Calculated properties

r2SCAN predicts that Cs3Au4 (space group Immm, #71) has a depth of absorption at 30.4 nm by TDDFT of 23.9 nm, a depth of absorption at 58.4 nm by TDDFT of 8.9 nm, a reflectance at 30.4 nm by TDDFT of 0.48 % and a reflectance at 58.4 nm by TDDFT of 7.8 %.
r2SCAN predicts that GdI4 (space group C2/m) has a formation energy of -1.26 eV per atom.
r2SCAN predicts that Lu2UO6 (space group P321, #150) (temperature: 900, carriers: electrons, doping: 19) has a mobility of electrons at 900 K by AMSET along the second-best axis of 0.0 cm²/(V s), a share of polar phonons in the pure crystal's scattering of electrons at 900 K of 14 %, a rate at which polar phonons scatter electrons in the pure crystal at 900 K of 8.9 per ps, a mobility with 10¹⁹ electrons per cm³ at 900 K by AMSET of 0.0 cm²/(V s), a conductivity with 10¹⁹ electrons per cm³ at 900 K by AMSET of 0.00 S/cm and a peak power factor with electrons at 900 K by AMSET along the best axis of 1.0 μW/(cm K²).
r2SCAN gives Cu8Al (space group I4/mmm, #139) a magnetic moment of 0.00 μB per atom.
r2SCAN gives ilmenite NiTiO3 (space group R-3) a shear modulus of 92 GPa and a Young's modulus of 239 GPa.
r2SCAN predicts that antiperovskite Sc3InN (space group Pm-3m, #221) has a resistivity at 300 K of a square wire 8 nm wide in r2SCAN, with any correction for spin-orbit coupling of 49.1 μΩ cm, a Drude lifetime of the electrons at 300 K in r2SCAN, with any correction for spin-orbit coupling of 25.9 fs, a phonon-limited resistivity at 77 K by Ziman's formula in r2SCAN, with any correction for spin-orbit coupling of 1.60 μΩ cm, a plasma energy in r2SCAN, with any correction for spin-orbit coupling of 2.97 eV, a rise of the phonon-limited resistivity with temperature at 300 K in r2SCAN, with any correction for spin-orbit coupling of 0.423 % per K and a ratio of the highest to the lowest resistivity by direction in r2SCAN, with any correction for spin-orbit coupling of 1.00.
r²SCAN+rVV10 predicts that MnTa3S6 (space group P6_322, #182) has a volume of 18.0 Å³ per atom.
r2SCAN gives Ag2NiF6(013) surface (space group P2_1/c, #14) a work function of 7.08 eV.
r2SCAN gives Zr6O2N (space group Pnnm, #58) a bulk modulus of 168 GPa.
r²SCAN+rVV10 predicts that Sc7V9O24 (space group P1, #1) has a formation energy of -3.20 eV per atom.
r²SCAN+rVV10 predicts that ThSn2 (space group Cmcm, #63) has a volume of 28.2 Å³ per atom. Experimentally, ThSn2 (Cmcm) has a volume of 27.79 Å³/atom (diffraction).
r2SCAN predicts that Sc5BS4 (space group I4/m) has a magnetic moment of 0.00 μB per atom.
r2SCAN predicts that Y3ScO6 (space group Ia-3, #206) has a shear modulus of 69 GPa and a Young's modulus of 181 GPa.
r²SCAN+rVV10 gives CBTS (space group P3_121, #152) a density of 4.66 g/cm³, an energy above competing phases of -9 meV/atom and a cohesive energy of 4.26 eV/atom. In experiments on BaCu2SnS4 (trigonal, P31), the density is 4.616 g/cm³ (single crystal, calculated from X-ray cell).
TASK predicts that Ag2S3 (space group Fdd2, #43) has a theoretical band gap of 1.53 eV.
r²SCAN+rVV10 gives Y3AsTe3 (space group P2_1/m, #11) a volume of 31.3 Å³ per atom.
AMSET without the carriers' screening of phonons (r²SCAN's bands fitted to HSE06's, with spin-orbit coupling) predicts that Y4In4O11 (space group P1, #1) has a share of polar phonons in the pure crystal's scattering of electrons at 900 K of 95 %, a ratio of the best axis's peak power factor with electrons at 900 K by AMSET to the worst axis's at that doping of 133.3, a peak power factor with electrons at 900 K by AMSET along the best axis of 8.1 μW/(cm K²), a conductivity with 10¹⁹ electrons per cm³ at 900 K by AMSET of 3 S/cm and a mobility with 10¹⁹ electrons per cm³ at 900 K by AMSET of 2 cm²/(V s).
r2SCAN predicts that the (0001) surface of YRh2Si (space group P63/mmc) has a work function of 2.96 eV.
AMSET without the carriers' screening of phonons (r²SCAN's bands fitted to HSE06's, with spin-orbit coupling) gives Li2GeSe3 (space group Cmc2_1, #36) a share of polar phonons in the pure crystal's scattering of electrons at 600 K of 92 %, a ratio of the best axis's peak power factor with electrons at 600 K by AMSET to the worst axis's at that doping of 2.5, a peak power factor with electrons at 600 K by AMSET along the best axis of 8.6 μW/(cm K²), a conductivity with 10¹⁹ electrons per cm³ at 600 K by AMSET of 12 S/cm and a mobility with 10¹⁹ electrons per cm³ at 600 K by AMSET of 7 cm²/(V s).
r²SCAN+U predicts that Li3Co3Ge6O16 (space group P2_1, #4) has a formation energy of -1.84 eV per atom.
r2SCAN predicts that the (001) surface of BaPt5Ge2 (space group Immm) has a work function of 2.84 eV.
r²SCAN+rVV10 gives Cu4CdZnSn2S8 (space group P-42m, #111) a magnetic moment of 0.00 μB per atom.
r²SCAN+U gives In2V2O7 (space group Fd-3m) a formation energy of -2.16 eV per atom.
r²SCAN+rVV10 gives the (210) surface of Mg3ZnSe4 (space group P-43m) a surface energy of 0.85 J/m².